Simulation summary

Task: estimate the BLYP result for CuMnAs (space group P4/nmm) (-3% biaxial strain in the (001) plane) (remark: not the ground state).
Answer: total magnetic moment per atom 0.8 Bohr magnetons per atom

Q: What does HSE06+D3(BJ) give for 3R-MoS₂?
A: The atomic volume is 17 Å³/atom.
In experiments on MoS2 (R3m), the volume is 17.61 Å³/atom (diffraction).

Q: What does r2SCAN give for ordered HgSe₀.₇₅Te₀.₂₅ (space group R3m) (+2.4% isotropic strain within the (112̄0) plane)?
A: The out-of-plane strain ε⊥ for the (112̄0) orientation is -2.356 %.

Task: estimate the PBEsol result for Sr₄Sb₃AsH₄ (space group Cm).
Answer: atomic volume 24 Å³/atom

Q: What does r2SCAN give for ordered Mg₀.₂Cd₀.₈S₀.₄Te₀.₆ (space group R3m)?
A: The computed band gap is 0.6 eV.

Q: What does PET-OMat-S (machine-learned potential) give for Cs3Bi2Br9 (space group P-3m1) (+3% biaxial strain in the (0001) plane)?
A: The atomic volume is 44 Å³/atom.
Measurements on unstrained Cs3Bi2Br9 (P-3m1) find a volume of 38.79 Å³/atom (diffraction).

Task: estimate the BEEF-vdW result for K₂InBiCl₆ (space group R3).
Answer: atomic volume 36 Å³/atom

Task: estimate the r2SCAN result for cadmoselite (CdSe) (remark: without LO-TO splitting).
Answer: highest optical phonon frequency at Γ 184 cm-1

Q: What does HSE06 give for Ta₅Ni (space group C2/m)?
A: The computed band gap is 0.0 eV.

Q: What does LDA give for LaSnN (space group P4/nmm)?
A: The average DOS within approximately ±0.2 eV of the Fermi level is 0.883 states/eV per atom.

Q: What does GFN1-xTB (tight binding) give for bcc Nb (uniaxially strained by -0.75% along [001])?
A: The strain energy is 0.163 meV per atom and the tension-positive uniaxial stress is -0.644 GPa.

Q: What does HSE06 give for Li₂GeSe₃ (space group Imm2)?
A: The computed lowest direct band-gap energy E_dir is 1.592 eV.